(11-20) trigonal In2PSb surface [P3m1, trigonal], d_slab = 8.7 Å; r2SCAN+rVV10; ionization energy: 5.2 eV
(001) scheelite-type MoPbO4 surface, d_slab = 12.0 Å; WC; ionization energy: 7.0 eV
ZrSiO4, (110) slab, around 9 angstroms thick, outermost oxygen swapped out for sulfur; HSE06@PBE; ionization energy: 7.1 eV
SnGeSiN4 [P21/m], (010) surface, 7.8 Å film; HSE06@PBE; ionization energy: 6.4 eV
(100) monoclinic GeSi4 surface [C2/m, monoclinic], d_slab = 11.3 Å, hydrogen termination; DFT (PBEsol); ionization energy: 4.7 eV
orthorhombic Sb2Se3 [Pnma, orthorhombic], free-standing 2D crystal, 4 monolayers; r2SCAN+rVV10; ionization energy: 5.2 eV; vs lab value: Sb2Se3 (orthorhombic, Pbnm setting, Pnma): ionisation energy = 5.13 eV ((100) face, XPS valence band edge and secondary electron cut-off)
(10-10) AlN surface, d_slab = 8.1 Å; PBE0@PBE; ionization energy: 7.0 eV; vs lab value: AlN (P63mc): ionisation energy = 9.5 eV (air-exposed epitaxial film, unchanged after sputter and anneal, synchrotron ARUPS)
monoclinic MoWTe4 [C2/m, monoclinic], free-standing 2D crystal, thickness 1 layer; HSE06@PBE; ionization energy: 4.9 eV